First-principles data

* CdHg3S3Se (space group No. 38): Stillinger-Weber (force field) Voigt–Reuss–Hill shear modulus 26.13 GPa, Hill-averaged Young's modulus 68.89 GPa, Poisson's ratio from the Hill-averaged bulk and shear moduli 0.318, polycrystalline longitudinal sound velocity 3.697 km s⁻¹, speed of sound (shear waves, polycrystal) 1.909 km s⁻¹, Debye characteristic temperature from elastic data 215.5 K
* TaCrN2 (space group No. 123), (001) plane strained biaxially by +1.5%: DFT-LDA density of states N(E) averaged over approximately EF ± 0.2 eV 0.450 states/eV per atom, average vF 6.143 10⁵ m/s, spin polarization ratio near the Fermi energy -1.67 %, largest on-site spin moment 2.166 μB
* NiSi2 (space group Fm-3m): GFN1-xTB (tight binding) C11 97.32 GPa, C12 97.22 GPa, C44 18.68 GPa
* LiBF4 (space group No. 215): rSCAN atomic volume 9.4 Å^3/atom; vs observed: LiBF4 (P3121): volume = 12.67 Å³/atom (200 K, diffraction)
* Heusler VMn2Al (space group Fm-3m): WC (remark: doubtful) density of states N(E) averaged over approximately EF ± 0.2 eV 0.719 states/eV per atom, average vF 2.255 10⁵ m/s, spin polarization ratio near the Fermi energy -89.54 %, largest on-site spin moment 1.312 μB; vs observed: ordered moment = 1.5 μB (for Mn, give or take 0.3, by neutron diffraction)
* AgCu5Al2 (space group No. 166): EAM (force field) lowest Γ-point phonon frequency excluding acoustic modes (imaginary reported as negative) 69.67 1/cm
* anatase-type SnO2: PBEsol+D3 (remark: doubtful: it includes the strain energy of another functional's geometry) energy relative to the Fddd phase -530.7 meV per atom
* A15 Nb3Ga (space group Pm-3n): WC (remark: doubtful: it includes the strain energy of another functional's geometry) ΔHf -0.18 eV per atom